Simulation summary

GFN1-xTB (tight binding) run on zinc blende Si₀.₅Ge₀.₅, +3.6% uniaxial strain along [001], other dimensions held (remark: without LO-TO splitting) finished: highest Γ-point phonon frequency = 310 1/cm [experimental value: Si0.5Ge0.5 (diamond-type random alloy, Fd-3m): highest zone-centre phonon 490 cm⁻¹ (film, 300 K, Raman scattering)]
r2SCAN run on Ca2MgO3 (P-3m1) (remark: without LO-TO splitting) finished: highest Γ-point phonon frequency = 571 1/cm
SevenNet-l3i5 (machine-learned potential) run on Mg2AlBiO6 (R3) finished: bulk modulus B = 157 GPa
HSE06 run on Mg₂MnI₆ (#12) finished: calculated band gap = 3.57 eV
MS1 run on NbTiN₂ (#26), on the lattice of NbMoN2 finished: density of states N(E) averaged over approximately E_F ± 0.2 eV = 0.610 states/eV per atom
r2SCAN run on TiRhCu (#15), +1.5% biaxial strain in the (010) plane finished: longest Rh–neighbour distance in the first coordination sphere = 3.040 Å, lattice strain perpendicular to the (010) planes = -1.150 %
LDA run on ZrCo₂BSi (#107) finished: density of states N(E) averaged over approximately E_F ± 0.2 eV = 0.519 states/eV per atom
HSE06 run on Ca3N2 (P-3m1), -1.2% biaxial strain in the (10-10) plane finished: calculated band gap = 2.77 eV [experimental value: unstrained Ca3N2 (α, anti-bixbyite, Ia-3): band gap 1.55 eV]
rVV10 run on cinnabar-type HgSe, +1.5% biaxial strain in the (11-20) plane finished: cell volume per atom = 28.1 Å3/atom [experimental value: unstrained HgSe (F-43m): volume 28.15 Å³/atom (diffraction)]
MS1 run on Al₅Bi₃Se₃ (#25) finished: electron effective mass m* = 0.10 m₀
r2SCAN run on NaIF (I4/mmm) finished: formation energy per atom = -1.78 eV/atom
PBEsol run on SnPb₃O₈ (#6) finished: polycrystalline longitudinal elastic wave velocity v_l = 4.244 km/s, polycrystalline shear wave velocity = 2.185 km/s, Debye temperature derived from elastic moduli = 310.2 K